PET-OMat-S (machine-learned potential) predicts that CrAl3 in I4/mmm (remark: not the ground state) has a lowest Γ-point phonon frequency excluding acoustic modes (imaginary reported as negative) of 227.4 1/cm. LDA (VWN) gives Ga2Ir in Immm a calculated VBM–CBM gap of 0.00 eV. DFT-HSE06 predicts that MgCdF4 in I41md has a calculated VBM–CBM gap of 6.24 eV. OFR2 gives WC-type molybdenum phosphide a product of resistivity and electron mean free path in the ab plane of 13.04 10⁻¹⁶ Ω m² and a ρλ along the c-axis of 9.054 10⁻¹⁶ Ω m². DFT-PBEsol predicts that ordered AlP0.5As0.5 in P-4m2 (ε_biax = -2% in the (110) plane) has a volume of 21.2 Å³/atom. SOGGA11 gives β-niobium subcarbide a volume of 14.0 Å³/atom. DFT-PBEsol predicts that IrLi2Sb in F-43m has a volume of 14.8 Å³/atom. DFT-r2SCAN predicts that BeCd4MgSe2Te4 in C2 has a volume of 30.2 Å³/atom. DFT-HSE06 gives Ag2In2S3Se in C2 (remark: without LO-TO splitting) a maximum zone-center phonon frequency (no LO-TO splitting) of 323 1/cm. PET-MAD-S 1.6 (machine-learned potential) gives In6N2P3As in P3m1 (remark: without LO-TO splitting) a maximum zone-center phonon frequency (no LO-TO splitting) of 537 1/cm. DFT-r2SCAN gives GaHg3Sr in I4mm (+1.5% strain applied along the [100] axis) a c of 11.31 Å, a crystallographic density D_x of 9.851 g/cm3, an average nearest-neighbor distance of 2.837 Å, a shortest Sr–neighbor distance in the first coordination shell of 3.557 Å, a largest Sr–ligand distance in the first coordination shell of 3.784 Å and an average Poisson strain of -0.388 %. Experiment gives SrO2 (I4/mmm) a highest zone-centre phonon of 865 cm⁻¹ (powder, Raman). SevenNet-0 (machine-learned potential) gives strontium peroxide in Pa-3 (remark: without LO-TO splitting) a maximum zone-center phonon frequency (no LO-TO splitting) of 853 1/cm. DFT-PBEsol gives Al3As3In2P2 in R3m (ε_biax = +1% in the (0001) plane) a calculated VBM–CBM gap of 1.21 eV. DFT-PBEsol gives AsLa2O8V in I-4m2 a volume of 14.9 Å³/atom. DFT-r2SCAN predicts that cesium iodate in R3m has a static dielectric constant ε_0 of 6.4. DFT-HSE06 gives AuBiSn2 in C2/m a near-Fermi-level density of states (DOS, window half-width ≈ 0.4 eV) of 0.445 states/eV per atom. DFT-r2SCAN gives MoN4Ta2W in Amm2 a volume of 10.5 Å³/atom. PET-OMAD-S (machine-learned potential) predicts that Br2CdClRb in P21/m has a bulk modulus B_0 of 15 GPa. PET-OMat-S+D3(BJ) (machine-learned potential) predicts that GaPSe4 in P-42c (remark: doubtful: it relaxed to a cell whose proportions differ from the given one's by over 8%) has a volume of 27.0 Å³/atom. DFT-HSE06 gives CuIr2Mg8Mn in P422 (remark: not the ground state) a volume of 18.9 Å³/atom. DFT-HSE06 predicts that Ti2ZrVGe2 in P-4m2 (-1.5% biaxial strain in the (001) plane, other dimensions held) has a lowest Γ-point phonon frequency excluding acoustic modes (imaginary reported as negative) of 119.3 1/cm. DFT-r2SCAN predicts that BaCuAuF6 in C2 has a magnetic moment per atom of 0.00 μ_B/atom. DFT-r2SCAN predicts that Ca4Cl5Sb in Immm has a ΔH_f of -2.31 eV atom⁻¹. HSE03 gives MnW3 in Cmmm a near-Fermi-level density of states (DOS, window half-width ≈ 0.2 eV) of 0.460 states/eV per atom, a spin polarisation of the electronic states near the Fermi level of 27.23 % and a largest atomic spin magnetic moment of 3.960 Bohr magnetons. AM05 predicts that D022 TaPt3 in I4/mmm has a near-Fermi-level density of states (DOS, window half-width ≈ 0.2 eV) of 0.389 states/eV per atom and a mean carrier speed at the Fermi energy of 5.304 10⁵ m/s. PET-OMat-S (machine-learned potential) gives FeIr2Rh in I-4m2 (under 6 GPa pressure) a lowest Γ-point phonon frequency excluding acoustic modes (imaginary reported as negative) of 143.1 1/cm. DFT-PBEsol gives Hf2N2S in Immm a lattice constant a of 3.491 Å, a unit-cell edge length b of 4.123 Å, a c of 11.37 Å, a crystallographic density D_x of 8.459 g/cm3, an average nearest-neighbor distance of 2.221 Å and a shortest Hf–neighbor distance in the first coordination shell of 2.117 Å. r2SCANh predicts that BiK2Na in P63/mmc (ε_biax = -3% in the (0001) plane) has a calculated VBM–CBM gap of 0.70 eV. DFT-PBEsol predicts that In2Ga3P2As3 in Imm2 (-2% biaxial strain in the (001) plane) has an E_strain of 6.333 meV/atom and a ⟨σ_∥⟩ (tension positive) of -2.196 GPa. DFT-HSE06 gives Al3As3InSb in P3m1 (ε_biax = -1.5% in the (10-10) plane) a calculated minimum direct band gap of 1.115 eV, an E_strain of 4.966 meV/atom and a ⟨σ_∥⟩ (tension positive) of -2.083 GPa. PET-MAD-S 1.6+D3(BJ) (machine-learned potential) gives CaBiS2Br in C2/m a modulus of rigidity (Hill average) of 19.44 GPa, a VRH Young's modulus of 48.84 GPa, a Voigt-Reuss-Hill Poisson ratio ν_VRH of 0.256, a longitudinal wave velocity of the polycrystalline aggregate of 3.498 km/s, a transverse acoustic velocity v_T in polycrystalline form of 2.003 km/s and an elastic Debye temperature θ_D of 221.0 K. DFT-PBEsol gives CdRh3 in P63/mmc a bulk modulus B_0 of 215 GPa.